[PBE+U] Al2Bi2Mn2O9 (#55): net spin moment = 0.00 μB per atom
[BLYP] HfMoN2 (#187), biaxially strained by +2% in the (0001) plane: density of states within about 0.2 eV of the Fermi energy = 0.676 states/eV per atom
[DFT (LDA)] tin(IV) bromide (SnBr4) (#14), under 2 GPa: electron band mass = 0.40 mₑ
[DFT-PBEsol] Pb2ZrTiO6 (P4mm), -3% biaxial strain in the (001) plane: V/N = 13.6 Å^3/atom
[rev-vdW-DF2] Se6Sn2Ti (#148): V/N = 24.7 Å^3/atom
[PET-MAD-S 1.6+D3(BJ) (machine-learned potential)] stannite-type CZTSe, uniaxially strained by +1.6% along [100], zero transverse strain: strain-induced change in total energy = 1.561 meV atom⁻¹, uniaxial normal stress (compression negative) = 1.315 GPa
[DFT-PBEsol] CN4Ti3V2 (#160), under 12 GPa: unit-cell edge length a = 2.911 Å, c lattice constant = 35.65 Å, density ρ = 5.970 g/cm3, mean nearest-neighbour (NN) spacing = 2.047 Å, smallest first-neighbour distance of nitrogen = 2.028 Å, maximum first-shell bond length around nitrogen = 2.086 Å
[DFT-PBE] AlGa4In2N7 (#44): harmonic average of the effective mass of holes over crystal directions = 0.385 mₑ
[PET-OMat-S (machine-learned potential)] AlB2-type HfB2 (P6/mmm), -3% uniaxial strain along [0001] (remark: without LO-TO splitting): top zone-centre optical mode = 762 cm-1
[PET-OMat-S (machine-learned potential)] ordered Cd0.5Zn0.5S0.75Se0.25 (#156): elastic stiffness coefficient c44 = 20.37 GPa, Poisson's ratio from the Hill-averaged bulk and shear moduli = 0.322, v_L (polycrystal) = 4.289 km s⁻¹, transverse wave speed c_T in a polycrystalline solid = 2.198 km s⁻¹, elastic Debye temperature θ_D = 254.3 K
[DFT-PBE] ordered Zr0.5Ti0.5WSi2 (#6), biaxially strained by +0.75% in the (001) plane: unit-cell edge length a = 4.962 Å, cell length b = 4.012 Å, c lattice constant = 6.163 Å, density ρ = 8.381 g/cm3, mean nearest-neighbour (NN) spacing = 2.547 Å, smallest first-neighbour distance of tungsten = 2.587 Å
[DFT-PBE] monoclinic lithium zirconate, biaxially strained by -3% in the (001) plane: maximum first-shell bond length around lithium = 2.321 Å, relative change in the (001) interplanar spacing = 1.228 %
[HSE06@PBE] Hf2O6SnSr (#38): computed smallest direct gap = 4.539 eV
[DFT (LDA)] zinc-blende BP (F-43m): V/N = 11.3 Å^3/atom [lab value: volume 11.68 Å³/atom (diffraction)]
[MS2] N3Ti2Zr (#63): density of states within about 0.4 eV of the Fermi energy = 0.392 states/eV per atom
[DFT-PBE] ordered Mg0.5Zn0.5O (#156), biaxially strained by +1% in the (0001) plane: strain-induced change in total energy = 1.557 meV atom⁻¹, average in-plane stress (tensile positive) = 1.935 GPa
[DFT-PBE] MgBiSbSe4 (C2/m), +1% uniaxial strain along [100]: maximum first-shell bond length around selenium = 3.173 Å, mean ε_trans = -0.275 %
[DFT-PBE] cubic perovskite PbSnO3 (Pm-3m) (remark: doubtful): harmonic average of the effective mass of holes over crystal directions = 1.504 mₑ
[DFT-PBEsol] CdSc2Se4, sheet: average in-plane Young's modulus of the sheet = 46.78 N/m
[PET-OMat-S (machine-learned potential)] AlSb (F-43m), at 0.5 GPa: relative enthalpy (H − H_wurtzite) = -3.87 meV atom⁻¹
[DFT-PBE] IMn2P (#8), uniaxially strained by -2% along [100] (remark: doubtful): harmonic average of the effective mass of holes over crystal directions = 0.433 mₑ
[DFT-PBEsol] ordered Cs0.5Rb0.5CaCl3 (#123): V/N = 30.4 Å^3/atom
[PET-OMat-S+D3(BJ) (machine-learned potential)] Cd3MgS6Zn2 (#156), biaxially strained by -2% in the (0001) plane: V/N = 22.2 Å^3/atom
[DFT-PBEsol] In2Bi (Fd-3m): computed bandgap energy = 0.00 eV
[DFT-PBE] CrMoN4W2 (#8), biaxially strained by +1.5% in the (100) plane (remark: doubtful): unit-cell edge length a = 12.17 Å, cell length b = 2.874 Å, c lattice constant = 4.983 Å, density ρ = 11.91 g/cm3, mean nearest-neighbour (NN) spacing = 2.117 Å, smallest first-neighbour distance of chromium = 2.073 Å
[DFT-PBEsol] AgLiSe (#129), biaxially strained by -2% in the (001) plane (remark: doubtful: the k-mesh, or the interpolation on it, may be too coarse): V/N = 16.8 Å^3/atom
[PET-OMAD-S (machine-learned potential)] InSc3AlN5 (Cm): bulk modulus B = 202 GPa
[DFT-PBE] BiO3Ru (#161), uniaxially strained by +0.75% along [0001]: V/N = 12.4 Å^3/atom
[r2SCAN+rVV10] CdKSb (#186) (remark: doubtful: it includes the strain energy of another functional's geometry): ΔH_f = -0.38 eV per atom
[SCAN] PdPtSi2 (#26), [010], [100] shear strain component = +1.5%: density of states within about 0.2 eV of the Fermi energy = 0.243 states/eV per atom
[r2SCAN+D3(BJ)] aluminum phosphide (AlP) (#187): V/N = 16.4 Å^3/atom
[PET-OMat-S+D3(BJ) (machine-learned potential)] NiRuSi2 (#4), biaxially strained by -3.6% in the (001) plane: strain-induced change in total energy = 38.51 meV atom⁻¹, average in-plane stress (tensile positive) = -15.19 GPa